cubic LiBaLaTeO$_6$ (F-43m, #216), pressurized to 4 GPa by DFT (r2SCAN) => lattice parameter a 7.916 Å, mass density 6.785 g/cm³, mean nearest-neighbour distance 2.102 Å, shortest Ba–neighbor distance in the first coordination shell 2.800 Å, d$_{max}$ from Ba to its first coordination shell 2.800 Å, relative change in volume ΔV/V$_0$ -3.114 %
α-Ti (P63/mmc) by DFT (r2SCAN) => Debye temperature from elastic wave velocities 449.1 K [expt.: Debye temperature = 430 K (approximate value)]
InGa2N3 (I-4m2), +2% uniaxial strain along [001] by PBE+D3(BJ) (remark: without LO-TO splitting) => highest optical phonon frequency at Γ 641 cm^-1
orthorhombic InAlAsBi (Pmm2, #25), shear strain of +3.6% between the [010] and [001] directions by DFT (r2SCAN) => strain energy 3.881 meV per atom, shearing stress 1.147 GPa
trigonal CoNi$_3$Si$_2$ (P-3m1, #164) by DFT (PBE) => atomic volume 10.9 Å³ per atom
rhombohedral SbInSeTe$_2$ (R3m, #160) by PBE+D3(BJ) => heat of formation -0.25 eV per atom
trigonal ordered W$_{0.5}$Mo$_{0.5}$Al$_5$ (P312, #149), biaxial ε$_∥$ = -1%, (0001) plane by EAM (force field) => strain energy 1.519 meV per atom, mean in-plane stress (negative in compression) -1.501 GPa
tetragonal KFeF$_3$ (I4/mcm, #140) by vdW-DF-C09 => atomic volume 13.5 Å³ per atom [expt.: KFeF3 (Pm-3m): volume = 13.98 Å³/atom (diffraction)]
tetragonal TiVO$_4$ (I-4m2, #119), +2.4% [001] uniaxial strain by hybrid DFT (HSE06) => largest on-site spin moment 0.901 Bohr magnetons
hexagonal BP (P-6m2, #187), biaxial ε$_∥$ = +1%, (0001) plane by rev-vdW-DF2 => conduction-band effective mass 0.34 m₀ [expt.: unstrained BP (zincblende, F-43m): electron mass = 0.67 m_e (300 K)]
CoCu (P-6m2), -1.6% biaxial strain in the (10-10) plane by vdW-DF => N(E) within ~0.2 eV of E$_F$ 1.013 states/eV per atom, average Fermi velocity 3.156 10⁵ m/s, spin polarization around the Fermi energy -67.19 %, largest on-site spin moment 1.562 Bohr magnetons
monoclinic SbFeO$_2$F$_2$ (C2/c, #15) by DFT (LDA) (remark: doubtful) => conduction-band effective mass 5.87 m₀
tetragonal CuMnSb (I-4m2, #119) by PET-OMat-S (machine-learned potential) => atomic volume 19.0 Å³ per atom
SiO2 (P213), -1.2% uniaxial strain along [110] by DFT (PBEsol) => strain energy 0.675 meV per atom, uniaxial stress (+ tensile, − compressive) -0.692 GPa
RuCo2PtSi8 (Pmmm) by DFT (PBEsol) => mass density 6.389 g/cm³, mean nearest-neighbour distance 2.325 Å, lattice parameter a 3.792 Å, b-axis lattice constant 5.792 Å, unit-cell edge length c 7.558 Å, average Pt-site bond length (8 nearest neighbors) 2.495 Å
MnGeN2 (P3m1), -2% biaxial strain in the (0001) plane by DFT (PBE) (remark: not the ground state) => lattice parameter a 2.983 Å, unit-cell edge length c 5.685 Å, mass density 5.898 g/cm³, mean nearest-neighbour distance 1.913 Å, shortest N–neighbor distance in the first coordination shell 1.908 Å, d$_{max}$ from N to its first coordination shell 2.091 Å [expt.: unstrained MnGeN2 (MgGeN2 type, orthorhombic, Pna21): density = 5.388 g/cm³ (calculated from unit cell)]
Pt7NiGe3Si5 (Pm), +2.4% biaxial strain in the (001) plane by DFT (PBEsol) => theoretical energy band gap 0.00 eV
trigonal BaSi2 (P-3m1) by revPBE => lowest q = 0 optical phonon frequency ν$_{opt}$ (minus sign if imaginary) 130.3 cm^-1
hexagonal diamond Sn by PET-OMat-S (machine-learned potential) => elastic stiffness c44 18.40 GPa
NaLi5P2 (P3m1), -2% biaxial strain in the (0001) plane by HSE06@PBE => theoretical energy band gap 1.49 eV
HfNbO₈VZr (I-4), external pressure of 4.5 GPa by r2SCAN+D3(BJ) => atomic volume 10.5 Å³ per atom
TaRhSe4, sheet by DFT (PBEsol) => theoretical energy band gap 0.00 eV
RuNiGe (P63/mmc) by PET-OMat-S (machine-learned potential) (remark: without LO-TO splitting) => highest optical phonon frequency at Γ 265 cm^-1
CuZn2O3 (P3m1) by DFT (r2SCAN) => N(E) within ~0.2 eV of E$_F$ 0.514 states/eV per atom
TaGaP (P-62m), +1.5% uniaxial strain along [0001], other dimensions held by DFT (PBEsol) => N(E) within ~0.2 eV of E$_F$ 0.484 states/eV per atom, strain energy 1.851 meV per atom, uniaxial stress (+ tensile, − compressive) 2.754 GPa
ZrO2 (P42/nmc), -1% uniaxial strain along [001] by DFT (PBEsol) => theoretical minimum direct band gap 4.008 eV [expt.: ZrO2 (tetragonal, P42/nmc): smallest direct gap = 5.87 eV (film, nanostructure, 5 nm layers in Al2O3 nanolaminate, Al2O3 absorption subtracted, optical transmission and reflection)]
wurtzite CuCl (P6$_3$mc, #186) by PET-OMat-S (machine-learned potential) => atomic volume 19.7 Å³ per atom [expt.: volume = 21.25 Å³/atom (diffraction)]
B2 CuZr by DFT (PBE) => N(E) within ~0.2 eV of E$_F$ 1.406 states/eV per atom, average Fermi velocity 2.920 10⁵ m/s
monoclinic YScGa$_2$N$_4$ (Cm, #8) by PET-OMAD-S (machine-learned potential) => atomic volume 11.4 Å³ per atom
cuprite Cu$_2$O, -0.75% [001] uniaxial strain by DFT (r2SCAN) => theoretical energy band gap 0.65 eV [expt.: unstrained Cu2O (Pn-3m): band gap = 2.17 eV (0 K, direct)]
cubic ZnCdGa$_4$O$_8$ (F-43m, #216) by DFT (PBEsol) => heat of formation -1.78 eV per atom
orthorhombic MoSi (Cmmm, #65) by DFT (r2SCAN) => heat of formation 0.01 eV per atom